DFT results

Task: estimate the HSE06 hybrid DFT result for Al4PAs2Sb (space group P3m1) (on the lattice of Ga4PAs2Sb).
Answer: calculated E_g^dir 1.288 eV

Q: What does optB88-vdW give for a 2D slab of In2SeS (remark: doubtful)?
A: The E_vac − E_VBM is 6.21 eV.

Q: What does DFT (PBEsol) give for NbW2Mo (space group P4mm)?
A: The density of electronic states g(E) within roughly 0.2 eV on either side of the Fermi level is 0.439 states/eV per atom, the avg. Fermi velocity v_F is 7.570 10⁵ m/s, the direction-averaged ω_p is 7.519 eV, the bare in-plane plasma frequency ω_p,ab is 7.545 eV, the ħω_p,c is 7.466 eV and the direction-averaged ρλ is 8.042 10⁻¹⁶ Ω m².

Task: estimate the r2SCAN meta-GGA result for VNbSe4 (space group P21/c) (remark: doubtful).
Answer: highest spin magnetic moment among all atomic sites 1.826 Bohr magnetons

Q: What does r2SCAN meta-GGA give for BeTeO4 (space group I-4)?
A: The formation energy per atom is -1.48 eV/atom.

Task: estimate the DFT (PBEsol) result for HfZrTa2O8 (space group Pm) (-4.5% uniaxial strain along [100]).
Answer: density of electronic states g(E) within roughly 0.4 eV on either side of the Fermi level 0.371 states/eV per atom, E_strain 15.62 meV per atom and stress along the uniaxial loading direction (positive for tension) -10.47 GPa

Q: What does HSEsol give for SnGeO4 (space group Pmn21)?
A: The calculated E_gap is 2.40 eV.

Task: estimate the DFT (PBEsol) result for 4H-silicon carbide (-1.6% biaxial strain in the (11-20) plane) (remark: doubtful: the result may have an error that comes from the set-up or the analysis).
Answer: electron band mass 0.34 m0
Experiment gives unstrained SiC (4H, P63mc) an electron mass of 0.36 m_e (300 K).

Q: What does SevenNet-l3i5 (machine-learned potential) give for EuPbS2 (space group R-3m) (-4.5% biaxial strain in the (0001) plane)?
A: The E_strain is 26.74 meV per atom and the average in-plane stress (tensile positive) is -3.722 GPa.

Q: What does PET-OMat-S+D3(BJ) (machine-learned potential) give for Sc4InN5 (space group C2/m) (+1.6% uniaxial strain along [001], other dimensions held)?
A: The E_strain is 3.532 meV per atom and the stress along the uniaxial loading direction (positive for tension) is 6.094 GPa.

Q: What does PET-OMat-S (machine-learned potential) give for ZrTa6C7 (space group R-3m) (+0.75% biaxial strain in the (0001) plane)?
A: The volume is 11.6 Å3/atom.

Task: estimate the PBE+D3(BJ) result for cristobalite-type boron phosphate (-2% biaxial strain in the (001) plane).
Answer: calculated E_gap 7.36 eV

Task: estimate the DFT (PBEsol) result for ZrPd4AuZn2 (space group R-3m) (at 10 GPa).
Answer: density of electronic states g(E) within roughly 0.2 eV on either side of the Fermi level 0.548 states/eV per atom

Task: estimate the PET-OMat-S (machine-learned potential) result for B20 RuGe (space group P213) (+3% biaxial strain in the (001) plane).
Answer: volume 15.0 Å3/atom

Task: estimate the PET-OMat-S+D3(BJ) (machine-learned potential) result for AsSbSTe2 (space group R3m).
Answer: formation energy per atom -0.14 eV/atom

Q: What does PET-OMat-S (machine-learned potential) give for Rb4CrS4 (space group P-43m) (remark: without LO-TO splitting)?
A: The top zone-centre optical mode is 371 1/cm.

Task: estimate the MACE-MPA-0 (machine-learned potential) result for K2GeF6 (potassium hexafluorogermanate) (space group P-3m1) (remark: without LO-TO splitting).
Answer: top zone-centre optical mode 563 1/cm
Measurements on K2GeF6 (P-3m1) find a highest zone-centre phonon of 630 cm⁻¹ (powder, Raman).

Q: What does DFT (PBEsol) give for Zn2SSe (space group P3m1) (-1.6% biaxial strain in the (0001) plane)?
A: The electron band mass is 0.13 m0.

Q: What does CHGNet 0.3.0 (machine-learned potential) give for Bi2O2Te (bismuth oxytelluride) (space group I4/mmm)?
A: The elastic modulus C44 is 1.63 GPa, the Poisson's ratio from the Hill-averaged bulk and shear moduli is 0.447, the speed of sound (longitudinal, polycrystalline) is 2.981 km s⁻¹, the shear sound speed (polycrystalline) is 0.925 km s⁻¹ and the Debye temperature derived from elastic moduli is 113.7 K.

Task: estimate the r2SCAN meta-GGA result for IrCuAl2 (space group P4mm).
Answer: volume 13.7 Å3/atom

Q: What does DFT (PBEsol) give for CsPbI3 (cesium lead iodide) (space group Amm2)?
A: The volume is 47.2 Å3/atom.
In the lab, CsPbI3 (Pnma) shows a volume of 44.39 Å³/atom (293 K, diffraction).

Task: estimate the DFT (PBEsol) result for Ti2NbVSe8 (space group Pmmm).
Answer: crystal density 5.581 g/cc, average nearest-neighbor distance 2.467 Å, cell length a 3.408 Å, b-axis lattice constant 8.688 Å, cell parameter along the c axis 8.756 Å and mean distance d_avg of the 3 nearest atoms from the Se site 2.504 Å

Q: What does AM05 give for Ta3WO8 (space group Immm) (at 20 GPa)?
A: The density of electronic states g(E) within roughly 0.4 eV on either side of the Fermi level is 0.394 states/eV per atom.

Task: estimate the DFT (PBEsol) result for ScBN2 (space group P3m1) (on the lattice of InBN2).
Answer: directional harmonic mean hole mass ⟨1/m_h*⟩⁻¹ 0.921 m0

Task: estimate the PBE+U result for Sr3NiSi2O8 (space group C2/c).
Answer: volume 13.1 Å3/atom

Task: estimate the HSE06@PBE result for a sheet of InGaSe2 (on the lattice of InGaS2).
Answer: calculated E_g^dir 2.496 eV

Task: estimate the DFT (PBEsol) result for DyPtBi (space group F-43m) (+3.6% biaxial strain in the (001) plane, other dimensions held).
Answer: average nearest-neighbor distance 2.955 Å, smallest first-neighbour distance of dysprosium 2.955 Å and maximum distance from Dy to its first-shell neighbors 2.955 Å

Q: What does PBE+D3(BJ) give for zinc blende indium nitride?
A: The volume is 15.8 Å3/atom.
Experimentally, InN (P63mc) has a volume of 15.39 Å³/atom (diffraction).

Task: estimate the DFT-LDA result for CdZnS2 (space group P-4m2).
Answer: volume 21.5 Å3/atom

Q: What does MACE-MPA-0 (machine-learned potential) give for a 2D slab of FeGa2S4 (iron thiogallate) (+1.5% biaxial strain in its plane)?
A: The E_strain is 3.125 meV per atom and the mean normal membrane stress (tension positive) is 2.008 N/m.

Q: What does PET-OMat-S (machine-learned potential) give for Pb4CdSe5 (space group I4/mmm)?
A: The formation energy per atom is -0.53 eV/atom.

Q: What does GFN1-xTB (tight binding) give for HfTi3O8 (space group Cm) (+3.6% biaxial strain in the (001) plane, other dimensions held)?
A: The calculated E_g^dir is 1.966 eV.